DFT results

crystal  symmetry  system  functional  remark  result  observed
L12 Au₃Li  -  -  PET-OMAD-S (machine-learned potential)  -  bulk modulus 120 GPa  -
Co5SbAs  Fd-3m  -  GGA-PBE  -  largest spin moment on one atom 1.280 μB  -
EuPr₂S₄  I-42d, tetragonal  -  PBE+U  -  volume 24 Å³ per atom  -
Fe7Co6Ni  P2/m  +1% biaxial strain in the (001) plane, other dimensions held  revPBE  -  density of states within about 0.4 eV of the Fermi level 0.750 states/eV per atom; spin polarisation near the Fermi level -61.92 %; largest spin moment on one atom 2.823 μB  -
W₃ReS₂Se₆  Pm, monoclinic  ε_biax = +1% in the (001) plane  PBE+D3(BJ)  -  density of states within about 0.4 eV of the Fermi level 0.215 states/eV per atom; energy relative to the unstrained cell 2.236 meV/atom; mean in-plane stress, positive in tension 2.060 GPa  -
Pb₃SnTe₄  P4/mmm, tetragonal  ε_biax = +1.2% in the (001) plane  GGA-PBE  -  mean electron mass 0.13 electron masses  -
LaAuGe  P6₃mc, hexagonal  -  GGA-PBE  -  volume 24 Å³ per atom  volume 23.45 Å³/atom (diffraction)
NbZrSi₂O₈  I-4, tetragonal  -  GGA-PBE  -  energy of formation -2.8 eV per atom  -
Ti2WMoSi4  Pm  +3% biaxial strain in the (001) plane  WC  -  theoretical band gap 0.0 eV  -
nickel dioxide  -  sheet, strained -1.5% along both in-plane axes  WC  -  lowest optical phonon at the zone centre (negative if imaginary) 496.0 cm⁻¹  -
Ga₃AsSb₂  Imm2, orthorhombic  -  GGA-PBE  -  lowest optical phonon at the zone centre (negative if imaginary) 55.01 cm⁻¹  -
copper  I4/mmm, tetragonal  -  DFT-LDA  -  density of states within about 0.2 eV of the Fermi level 0.295 states/eV per atom; mean Fermi velocity 11.04 10⁵ m/s  -
In₂SeS  P-6m2, hexagonal  -  PBE0@PBE  -  theoretical band gap 1.7 eV  -
MoSn₂  P6₂22, hexagonal  -  HSE  doubtful: the step to a band edge, which was taken from another method's bands, may not hold here  theoretical smallest direct gap 0.847 eV  -
ScPb2TaO6  P4/mmm  -  optB86b-vdW  doubtful  hole mass (harmonic mean over directions) 0.501 m_e  -
Sn₄SSe₃  Pm, monoclinic  -  rev-vdW-DF2  -  energy of formation -0.5 eV per atom  -
wurtzite beryllium telluride  P6₃mc, hexagonal  -  PBE+D3  -  energy of formation -0.2 eV per atom  -
HfTeF₂  P4/mmm, tetragonal  ε_biax = +1% in the (001) plane  GGA-PBEsol  -  volume 23 Å³ per atom  -
silicon dioxide  P6₂22, hexagonal  -  PBE+D3(BJ)  -  volume 14 Å³ per atom  volume 13.23 Å³/atom (diffraction)
Ti₂Ru₄IrAl₃  P4mm, tetragonal  ε_biax = -2.4% in the (001) plane  SevenNet-0 (machine-learned potential)  -  volume 14 Å³ per atom  -
PdNi₃  Fm-3m, cubic  -  MEAM (force field)  doubtful: the cell is unstable against strain in DFT  elastic constant C11 72.68 GPa; elastic constant C12 231.2 GPa; elastic constant C44 128.0 GPa  -
Al₄P₃As  Amm2, orthorhombic  [010] axis strained by +2.4%, remaining dimensions unchanged  r²SCAN  without LO-TO splitting  top optical phonon 421 cm⁻¹  -
SrAg₂Si₂  I4/mmm, tetragonal  ε_biax = +2% in the (001) plane  GGA-PBEsol  without LO-TO splitting  top optical phonon 393 cm⁻¹  -
SnHgSeTe  -  sheet  r²SCAN  -  theoretical band gap 0.2 eV  -
InGa₃Te₄  P3m1, trigonal  -  PBE+D3(BJ)  -  energy of formation -0.3 eV per atom  -
zinc-blende gallium(III) phosphide  -  -  HSE06@PBE  -  theoretical smallest direct gap 2.413 eV  smallest direct gap 2.78 eV (298 K, at zone centre)
Ga₃AlAs₂Bi₂  P3m1, trigonal  -  PET-MAD-S 1.6 (machine-learned potential)  -  lowest optical phonon at the zone centre (negative if imaginary) 32.53 cm⁻¹  -
germania  C222₁, orthorhombic  -  GGA-PBE  doubtful  hole mass (harmonic mean over directions) 4.341 m_e  -
MoSiC2  P3m1  +3% biaxial strain in the (10-10) plane  WC  doubtful: the average over energy may be far from the value at the Fermi level itself, and can even change the other way  density of states within about 0.2 eV of the Fermi level 0.316 states/eV per atom  -
NiCu7  C2/m  +2.4% biaxial strain in the (001) plane  DFT-LDA  -  volume 11 Å³ per atom  -
tetragonal cesium superoxide  I4/mmm, tetragonal  at a pressure of 2 GPa  GGA-PBEsol  -  volume 21 Å³ per atom  CsO2 (I4/mmm) at ambient pressure: volume 24.55 Å³/atom (diffraction)
Mg₃CdZn₄O₈  Pm, monoclinic  -  SevenNet-l3i5 (machine-learned potential)  -  bulk modulus 118 GPa  -